DFT results

Formula & Space group & Theory & Incompressibility [GPa] & measured \\
\hline
BaSrCaLaTe4 & P2/m, no. 10 & HSE06 & 40 & - \\
6H-SiC & P63mc & HSE06 & 233 & bulk modulus = 226 GPa (6H polytype, single crystal, 300 K, single-crystal XRD in diamond anvil cell) \\